According to r2SCAN, Ba8HfO24Ti7 (space group I4mm, no. 107) has a shortest Ti–O distance of 1.81 Å, a shortest Hf–O distance of 2.03 Å and a shortest Ba–O distance of 2.78 Å.
At the r2SCAN with HSE06 band edges level, interstitial S in Mg4P6N12S (space group I-43m) shows a PL FWHM (300 K, hole capture, initial charge -1) of 0.73 eV.
At the r2SCAN level, the MoW3(011) surface (space group P2/m, no. 10) (top layer half a layer of Mo, then W) shows an electron work function of 4.36 eV.
According to r2SCAN, CMgN2 (space group R-3m, no. 166) has an energy above hull (E_hull) of 0.0 meV atom⁻¹, a cohesive energy of the solid of 5.48 eV atom⁻¹ and a density of 2.46 g/cm^3.
At the HSE06 level, the C–C complex (C_P–C_P) in zinc-blende InP shows an E_bind (energy cost of separating the pair) for Fermi energy at the valence band edge of 2.85 eV, an E_bind (energy cost of separating the pair) for Fermi energy at mid-gap of 0.15 eV and an E_bind (energy cost of separating the pair) for Fermi energy at the conduction band edge of -0.38 eV.
According to r2SCAN, the (100) surface of BaY2ZnO5 (space group Pnma) (ending in 2 O over Y) has a computed energy gap at the surface of 3.02 eV.
According to r2SCAN+rVV10, the (210) surface plane of galena (PbS) (space group Fm-3m, no. 225) (top layer PbS, then PbS, from the bulk band edges) has an E_vac − E_CBM of 3.80 eV. When PbS (Fm-3m) is measured, the electron affinity is 4.6 eV (300 K).
According to r2SCAN+rVV10, the AsK3(10-11) surface (space group P63/mmc, no. 194) (top layer K, then 2 K, from the bulk band edges) has an E_vac − E_CBM of 1.58 eV.
At the r2SCAN level, the (10-10) surface of BaZnSn (space group P63/mmc) (ending in Zn (out of ZnSn) over Sn (out of ZnSn) and 2 Ba) shows an isotropic surface stress f (tensile positive) of 0.2 N/m.
According to HSE06, the rhombohedral K2O3Sn2(01-15) surface (space group R-3m, no. 166) (top layer half a layer of KO, then Sn, from the bulk band edges) has a valence band maximum below the vacuum level of 3.50 eV.
According to r2SCAN, the (111) surface of rock-salt CrN (space group Fm-3m) (ending in half a plane of Cr over N) has a surface relaxation Δz of the outer Cr atoms (relative to the slab center, outward positive) of -0.33 Å.
According to r2SCAN, the (010) surface plane of lithiowodginite (LiO8Ta3) (top layer 2 O, then 2 O and Ta, from the bulk band edges) has an E_vac − E_CBM of 4.20 eV.
According to HSE06, the Mg7NiO8(201) surface (space group P4/mmm, no. 123) (top layer Mg2O2, then Mg2O2 and MgNiO2, from the bulk band edges) has a valence band maximum below the vacuum level of 5.81 eV.
At the r2SCAN level, Al at infinite dilution in LuNaO8Pd6 (space group Pm-3, no. 200) (remark: it replaces Pd) shows an enthalpy of solution at saturation of 2.29 eV and a volume change of -4.0 Å³ per solute atom.
According to r2SCAN+rVV10 with HSE06 band edges, substitutional Al on the Zr site in 1T-S2Zr (space group P-3m1, no. 164) (in the growth that favours it most) (remark: further charges may be stable) has a defect formation energy at mid-gap of 1.07 eV.
At the r2SCAN+rVV10 level, Ba2NiRhSi2 (space group P-4m2, no. 115) shows a monolayer thickness t (top to bottom atomic plane) of 5.78 Å, a relaxation strain of the exfoliated layer of 0.2 %, an interlayer distance in the bulk crystal of 10.14 Å and a shortest interlayer contact of 5.04 Å.
According to r2SCAN, the (100) surface of LaSi (space group Cmcm) (ending in LaSi over LaSi) has a surface relaxation Δz of the outer La atoms (relative to the slab center, outward positive) of -0.11 Å and a surface relaxation Δz of the outer Si atoms (relative to the slab center, outward positive) of -0.11 Å.
At the HSE06 level, the Ga2SnTe(001) surface (space group I-42d, no. 122) (top layer half a layer of Ga, then SnTe, from the bulk band edges) shows an E_vac − E_CBM of 3.82 eV.
At the r2SCAN with HSE06 band edges level, Li on Ca's site in Ca2Al2O5 (space group Ima2) (remark: further charges may be stable) shows a transition level ε(0/−1) measured from the VBM of 1.09 eV and a transition level ε(0/−1) measured down from the CBM of 4.21 eV.
At the r2SCAN+rVV10 with HSE06 band edges level, substitutional Mg on the Al site in Ag2Al2SeTe3 (space group C2, no. 5) (in the growth that favours it most) shows a defect formation energy at mid-gap of 0.40 eV.
According to r2SCAN+rVV10, BaCMn (space group P4/nmm, no. 129) has an E_exf per unit area of 63.0 meV/Å², an E_exf per atom of 132 meV atom⁻¹, an exfoliation energy E_exf with the layer frozen at its bulk geometry of 76.6 meV/Å², a monolayer density of states at the Fermi level of 0.47 per eV per atom and a single-layer work function Φ of 3.15 eV.
At the r2SCAN+U+rVV10 level, the (10-1) surface of CsTi2Cl7 (space group P21/m) (ending in Cl over 2 Cl) shows a surface relaxation Δz of the outer Cl atoms (relative to the slab center, outward positive) of 0.02 Å.
At the r2SCAN+rVV10 with HSE06 band edges level, Tm on Au's site in K2AuP (space group Cmcm) shows a non-4f unpaired-electron count for net charge +2 of 0.00, a non-4f unpaired-electron count for net charge +1 of 1 and a non-4f unpaired-electron count for net charge 0 of 0.00.
At the r2SCAN with HSE06 band edges level, a Mg vacancy in MgS4Zn3 (space group P-43m, no. 215) (remark: further charges may be stable) shows a number of unpaired electrons per defect of charge +3 of 1, a number of unpaired electrons per defect of charge +2 of 0.00, a number of unpaired electrons per defect of charge 0 of 0.00, a number of unpaired electrons per defect of charge -1 of 1 and a number of unpaired electrons per defect of charge -2 of 0.00.
According to r2SCAN+rVV10, the Sr2Te4Zr(201) surface (space group Pbam, no. 55) (top layer Sr, then Te) has a surface energy γ of 0.38 J m⁻².
According to r2SCAN, the (101) surface of CaSc4Rh5 (space group P4/mmm) (ending in ScRh over ScRh and CaRh) has a surface relaxation Δz of the outer Rh atoms (relative to the slab center, outward positive) of -0.17 Å and a surface relaxation Δz of the outer Sc atoms (relative to the slab center, outward positive) of -0.19 Å.
At the r2SCAN+rVV10 level, AgCr2Te4 (space group Fd-3m, no. 227) shows a shortest Ag–Te distance of 2.71 Å and a shortest Cr–Te distance of 2.73 Å.
At the r2SCAN level, the BaO24P6Ti4(0001) surface (space group R-3, no. 148) (top layer Ti, then 3 O) shows an empty surface state depth below EC of 1.81 eV and an isotropic surface stress f (tensile positive) of -1.3 N/m.
At the PBE0 level, the vacancy–Ti complex (V_O–Ti_Ga) in beta-Ga2O3 (space group C2/m, no. 12) shows a transition level ε(+3/+1) measured from the VBM of 2.96 eV and a transition level ε(+1/0) measured from the VBM of 3.70 eV.
According to r2SCAN+rVV10 with HSE06 band edges, a Te vacancy in Dy4S4Te3 (space group C2/m, no. 12) (site 4i at 0.37 0 0.63) (remark: further charges may be stable; 4f levels left out) has a transition level ε(0/−2) measured from the VBM of 1.75 eV and a transition level ε(0/−2) measured down from the CBM of 0.32 eV.
According to r2SCAN, a neutral Zn vacancy in epsilon-H2O2Zn (Zn-rich) has a ΔM_tot of 0.0 Bohr magnetons.
According to r2SCAN+rVV10, 2H-S2W (space group P63/mmc, no. 194) has a computed minimum direct band gap of 1.90 eV and a computed Eg (with SOC) of 1.08 eV. Experimentally, it has a smallest direct gap of 1.97 eV (roughly, as the A exciton's energy, at an unstated temperature, by spectroscopic ellipsometry, on exfoliated multilayer flakes) and a band gap of 1.4 eV (indirect, bulk).